| Compound | Space group | System | Functional | Result | lab value |
|---|---|---|---|---|---|
| cubic SrNbO3 | - | -1% uniaxial strain along [110] | DFT-PBE | mass per unit volume 5.680 g/cc; average nearest-neighbor distance ⟨d_NN⟩ 2.191 Å; shortest O–neighbor distance in the first coordination shell 2.026 Å; longest O bond length in the first coordination shell 2.034 Å; average transverse strain 0.335 % | - |
| rhombohedral BiAs3Se2Te4 | R3m | - | rev-vdW-DF2 | mass per unit volume 6.574 g/cc; average nearest-neighbor distance ⟨d_NN⟩ 2.875 Å; lattice parameter a 4.082 Å; lattice parameter c 57.87 Å; average As-site bond length (6 nearest neighbors) 2.881 Å | - |
| cubic IrCoAl2 | Fm-3m | - | DFT-PBE | mass per unit volume 9.900 g/cc; average nearest-neighbor distance ⟨d_NN⟩ 2.552 Å; lattice parameter a 5.894 Å; average Ir-site bond length (8 nearest neighbors) 2.552 Å | - |
| orthorhombic Au2Ga2SeTe3 | Fmm2 | - | DFT-PBE | mass per unit volume 4.754 g/cc; average nearest-neighbor distance ⟨d_NN⟩ 2.540 Å; lattice parameter a 6.407 Å; lattice parameter b 15.68 Å; lattice parameter c 13.84 Å; average Au-site bond length (10 nearest neighbors) 3.827 Å | - |
| rhombohedral PtZn3SiS2 | R-3m | - | DFT-PBEsol | mass per unit volume 6.832 g/cc; average nearest-neighbor distance ⟨d_NN⟩ 2.360 Å; lattice parameter a 5.880 Å; lattice parameter c 11.77 Å; average Zn-site bond length (2 nearest neighbors) 2.368 Å | - |
| hexagonal europium sesquioxide | - | - | DFT-PBEsol | mass per unit volume 8.329 g/cc; average nearest-neighbor distance ⟨d_NN⟩ 2.313 Å; lattice parameter a 3.735 Å; lattice parameter c 5.808 Å; average Eu-site bond length (7 nearest neighbors) 2.404 Å | Eu2O3 (Ia-3): density = 7.28 g/cm³ |
| tetragonal NaBiF2Br2 | P4mm | - | DFT-PBE | mass per unit volume 5.880 g/cc; average nearest-neighbor distance ⟨d_NN⟩ 2.670 Å; lattice parameter a 4.109 Å; lattice parameter c 7.186 Å; average Br-site bond length (13 nearest neighbors) 3.320 Å | - |
| monoclinic Al2B2N3Sb | Cm | - | DFT-PBEsol | mass per unit volume 3.660 g/cc; average nearest-neighbor distance ⟨d_NN⟩ 1.685 Å; lattice parameter a 16.50 Å; lattice parameter b 2.679 Å; lattice parameter c 4.942 Å; β (conventional cell) 96.08 degrees | - |
| monoclinic YGa2AlN4 | Pm | - | DFT (LDA) | mass per unit volume 5.251 g/cc; average nearest-neighbor distance ⟨d_NN⟩ 1.927 Å; lattice parameter a 5.212 Å; lattice parameter b 3.277 Å; lattice parameter c 5.763 Å; β (conventional cell) 90.20 degrees | - |
| cesium silver antimony bromide double perovskite | Fm-3m | - | DFT (r2SCAN) | mass per unit volume 4.569 g/cc; average nearest-neighbor distance ⟨d_NN⟩ 3.037 Å; lattice parameter a 11.23 Å; average Br-site bond length (2 nearest neighbors) 2.808 Å | a = 11.158 Å (single crystal, single-crystal X-ray diffraction) |
| cubic AsAl3N4 | P-43m | - | DFT (LDA) | mass per unit volume 3.873 g/cc; average nearest-neighbor distance ⟨d_NN⟩ 1.927 Å; lattice parameter a 4.495 Å; average As-site bond length (4 nearest neighbors) 2.093 Å | - |
| tetragonal Sn2MgS3 | P4/nmm | - | rev-vdW-DF2 | mass per unit volume 3.847 g/cc; average nearest-neighbor distance ⟨d_NN⟩ 2.642 Å; lattice parameter a 4.923 Å; lattice parameter c 12.75 Å; average S-site bond length (4 nearest neighbors) 2.646 Å | - |
| cubic Hf4Co7Ge6 | Im-3m | -3% biaxial strain in the (001) plane | DFT-PBE | mass per unit volume 11.16 g/cc; average nearest-neighbor distance ⟨d_NN⟩ 2.456 Å; shortest Ge–neighbor distance in the first coordination shell 2.364 Å; longest Ge bond length in the first coordination shell 2.566 Å; out-of-plane strain ε_⊥ for the (001) orientation 2.539 % | - |
| trigonal TaWAl2N4 | P3m1 | - | DFT-PBEsol | mass per unit volume 8.649 g/cc; average nearest-neighbor distance ⟨d_NN⟩ 1.910 Å; lattice parameter a 3.037 Å; lattice parameter c 22.82 Å; average Ta-site bond length (4 nearest neighbors) 2.070 Å | - |
| hexagonal antiperovskite NaBa3N | - | - | DFT (r2SCAN) | mass per unit volume 3.419 g/cc; average nearest-neighbor distance ⟨d_NN⟩ 3.032 Å; lattice parameter a 8.514 Å; lattice parameter c 6.946 Å; average Na-site bond length (12 nearest neighbors) 4.373 Å | a = 8.441 Å |
| InPb | C2/m | - | DFT-PBEsol | mass per unit volume 9.584 g/cc; average nearest-neighbor distance ⟨d_NN⟩ 3.294 Å; lattice parameter a 11.45 Å; lattice parameter b 3.572 Å; lattice parameter c 5.661 Å; β (conventional cell) 105.5 degrees | - |